Ni3CoO6 (space group Pc) was studied in DFT (r2SCAN), where its mean atomic volume equals 8.8 Å^3/atom. La$_2$YMgO$_5$Cl (space group P2$_1$/c) was studied in r2SCAN+rVV10, where its mean atomic volume equals 15.1 Å^3/atom. CsCuWTe4 (space group I-4) was studied in r2SCAN+rVV10, where its mean atomic volume equals 34.1 Å^3/atom. La$_2$Pd (space group Fd$\bar{3}$m) was studied in DFT (r2SCAN), where its mean atomic volume equals 29.5 Å^3/atom. Lu$_4$Ni$_3$Si$_3$I (space group Pmm2) was studied in DFT (r2SCAN), where its mean atomic volume equals 19.8 Å^3/atom. Sr$_6$Pb$_{12}$(OH)$_4$S$_{15}$I$_2$ (space group C2/m) was studied in vdW-DF3-opt2, where its mean atomic volume equals 24.9 Å^3/atom. Li2ZnGaAlS5 (space group P21) was studied in r2SCAN+rVV10, where its mean atomic volume equals 19.5 Å^3/atom. Within DFT (r2SCAN), Li$_2$PtGa (space group P6$_3$/mmc) is found to have a mean atomic volume of 15.7 Å^3/atom. In the lab, Li2PtGa (F-43m) shows a volume of 13.97 Å³/atom (diffraction).